DFT results

Within HSE06, LaInO3 (P63/mmc) (+2.4% biaxial strain in the (0001) plane) is found to have a unit cell dimension a of 3.915 angstrom, a unit-cell edge length c of 12.00 angstrom, a density ρ of 6.293 g/cm3, an average nearest-neighbor distance of 2.172 angstrom, a shortest In nearest-neighbour distance of 2.050 angstrom and a largest In–ligand distance in the first coordination shell of 2.260 angstrom.
Within PBEsol, Al3P2As (P-4m2) is found to have an incompressibility of 82 GPa.
Within HSE06, intermetallic Zr2Fe2Al (#71) is found to have a heat of formation of 0.20 eV atom⁻¹.
intermetallic Sc2Pd2AgAu (#38) was studied in HSE12s, where its average volume per atom equals 17.8 Å³ per atom.
Within r2SCAN, Ag2HgSnS2Se2 (#5) is found to have a heat of formation of -0.31 eV atom⁻¹.
Within PBEsol, Lu2InF7 (lutetium indium fluoride) (#65) is found to have an electron effective mass m* of 0.95 mₑ.
ordered Ge0.625Si0.375 (#8) (under biaxial strain of -2% in the (010) plane) was studied in r2SCAN, where its average volume per atom equals 21.0 Å³ per atom.
Within r2SCAN, Ge (#65) is found to have an average volume per atom of 18.7 Å³ per atom. Measurements on Ge (Fd-3m) find a volume of 22.63 Å³/atom (298 K, diffraction).
Rb2AlGaSiGe (#8) was studied in r2SCAN, where its heat of formation equals -0.18 eV atom⁻¹.
YScAg2S4 (Cmm2) was studied in PET-MAD-S 1.6 (machine-learned potential), where its isotropic aggregate VS equals 2.719 km/s and its ΘD (elastic) equals 329.2 K.
Tl2SnPbTe3 (Cm) was studied in LDA (remark: doubtful: the gap is so narrow that the bands may be inverted), where its electron effective mass m* equals 0.10 mₑ.
Within PBEsol, InGaB2N4 (#121) ([001] axis strained uniaxially by -0.8%) is found to have an elastic strain energy of 0.668 meV/atom and a σ (uniaxial, tension positive) of -2.696 GPa.
Hf2CrN (hafnium chromium nitride) (#166) was studied in HSE06, where its calculated electronic band gap equals 0.00 eV.
Within r2SCAN, Ra3Sr3Te2O4 (#2) is found to have an average volume per atom of 30.9 Å³ per atom.
Tl2SrPbBr6 (thallium strontium lead bromide) (#146) was studied in SevenNet-l3i5 (machine-learned potential), where its incompressibility equals 18 GPa.
Within PBEsol, MgZn3S2Te2 (#160) is found to have a lowest zone-centre optic mode frequency (negative when imaginary) of 26.95 1/cm.
intermetallic HfW3 (#123) was studied in PBEsol, where its ΘD (elastic) equals 274.4 K.
monoclinic fergusonite LuNbO4 was studied in r2SCAN, where its static k value equals 20.1. Experimentally, it has a static permittivity of 17.4 (ceramic, microwave frequency (GHz)).
Within HISS+SOC, antiperovskite Sr3PbO (#221) (under biaxial strain of -1% in the (110) plane) (remark: doubtful: the k-points may have missed a band edge, or a crossing of bands) is found to have a calculated direct gap Eg,dir of 0.156 eV.
ordered Ba0.25Ca0.75O (#123) was studied in PBEsol, where its C13 equals 52.89 GPa, its C33 equals 177.4 GPa, its C44 equals 51.99 GPa, its isotropic Poisson ratio (VRH) equals 0.254, its aggregate compressional wave velocity VP equals 6.332 km/s and its isotropic aggregate VS equals 3.634 km/s.
intermetallic Sr2AgZn (#123) was studied in r2SCAN, where its bulk resistivity × MFP, c direction equals 11.81 10⁻¹⁶ Ω m².
Cu2Co2PtNi (P4/mmm) (+1% biaxial strain in the (001) plane) was studied in HSE06 (remark: doubtful; without LO-TO splitting), where its highest-frequency Γ mode without LO–TO splitting equals 235 1/cm.
Within PBEsol, AgGa4AlTe8 (silver gallium aluminum telluride) (#111) is found to have a heat of formation of -0.27 eV atom⁻¹.
RbTe (rubidium telluride) (#55) was studied in LDA, where its heat of formation equals -0.94 eV atom⁻¹.
Within SevenNet-l3i5 (machine-learned potential), intermetallic Ti2RhPtGa2 (#187) (under biaxial strain of +2.4% in the (0001) plane) is found to have an average volume per atom of 15.7 Å³ per atom.
trigonal Se (under biaxial strain of +3% in the (0001) plane) was studied in HSE06+D3(BJ), where its calculated electronic band gap equals 1.86 eV. Measurements on unstrained Se (hexagonal, P3121) find a band gap of 1.74 eV (300 K).
CuBS2 (#122) (+1% [110] uniaxial strain, lateral dimensions fixed) was studied in PBEsol (remark: without LO-TO splitting), where its highest-frequency Γ mode without LO–TO splitting equals 656 1/cm.
Within HSE06, NiB2 (nickel boride) (#59) is found to have an average volume per atom of 7.8 Å³ per atom.
MgPbCdSnTe4 (#10) was studied in HSE06, where its average volume per atom equals 30.3 Å³ per atom.
Within LDA, BaMg3O4 (barium magnesium oxide) (#65) is found to have an electron effective mass m* of 0.30 mₑ.
PtPdSi4 (platinum palladium silicide) (#123) was studied in OFR2, where its electronic density of states near the Fermi level (within about 0.2 eV) equals 0.316 states/eV per atom.
Within PBEsol0+SOC, Cu2ScAlS3Se (P1) is found to have an average volume per atom of 20.0 Å³ per atom.